Cr$_4$CoMgO$_8$ (F-43m)
functional: PBE+U
a-axis lattice constant: 8.475 Å

SnHfPb$_2$O$_6$ (P4/mmm), at 15 GPa
functional: DFT-PBEsol
CBM effective mass: 0.26 m_0

In$_2$Cu$_3$Ni$_3$ (Pmm2)
functional: DFT-PBEsol
density of states N(E) averaged over approximately E$_F$ ± 0.2 eV: 0.515 states/eV per atom

FeScLa$_2$O$_6$ (R-3), at 20 GPa
functional: DFT-r2SCAN
volume per atom: 11.1 Å³ per atom

Mo$_2$WTaSi$_8$ (Cmm2), at 1.5 GPa
functional: PBE+rVV10L
volume per atom: 13.7 Å³ per atom

CsRbClI (P4mm)
functional: DFT-PBEsol
polycrystalline shear modulus in the Voigt-Reuss-Hill approximation: 4.74 GPa
VRH-averaged elastic modulus E: 12.30 GPa
elastic stiffness coefficient c$_{11}$: 20.27 GPa
elastic stiffness coefficient c$_{12}$: 13.11 GPa
elastic stiffness coefficient c$_{13}$: 4.42 GPa

Ga$_2$NP (P3m1)
functional: DFT-PBE
density of states N(E) averaged over approximately E$_F$ ± 0.2 eV: 0.083 states/eV per atom
polycrystalline shear modulus in the Voigt-Reuss-Hill approximation: 54.40 GPa
VRH-averaged elastic modulus E: 138.3 GPa
elastic stiffness coefficient c$_{11}$: 165.1 GPa
elastic stiffness coefficient c$_{12}$: 71.70 GPa
elastic stiffness coefficient c$_{13}$: 50.87 GPa

Pb$_3$GeSn$_2$ (Imm2), +4.5% shear strain between [100] and [010]
functional: PBE+D3
density of states N(E) averaged over approximately E$_F$ ± 0.2 eV: 0.216 states/eV per atom
strain energy E$_s$: 2.475 meV atom⁻¹
τ: 0.462 GPa

Al$_2$GaInN$_4$ (Pmm2)
functional: DFT-PBE
volume per atom: 11.8 Å³ per atom

α-quartz GeO2 (P3221)
functional: DFT-PBEsol
static ε$_r$: 6.4
experiment: GeO2 (P42/mnm): static permittivity 14.5 (single crystal, in the basal plane, infrared reflectance)

V$_2$TiLiO$_6$ (Cm)
functional: DFT-PBEsol
net spin moment: 0.30 μ_B/atom

Mg3Zn5O8 (Cm)
functional: mBJ
directionally averaged hole effective mass (harmonic mean): 1.296 m_0

manganese(II) telluride (MnTe) (P6$_3$/mmc)
functional: WC+SOC
net spin moment: 0.00 μ_B/atom

cubic sodium tetraselenophosphate
functional: PET-OMat-S (machine-learned potential)
lowest optical phonon frequency at Γ (imaginary shown as negative): 61.07 cm-1

WV$_3$C$_4$ (Pm-3m)
functional: DFT-PBEsol
density of states N(E) averaged over approximately E$_F$ ± 0.2 eV: 0.533 states/eV per atom

ZnMgO$_2$ (P3m1), +3.6% biaxial strain in the (0001) plane, other dimensions held
functional: rigid-ion Morse (force field)
strain energy E$_s$: 27.42 meV atom⁻¹
mean biaxial stress (tension positive): 9.443 GPa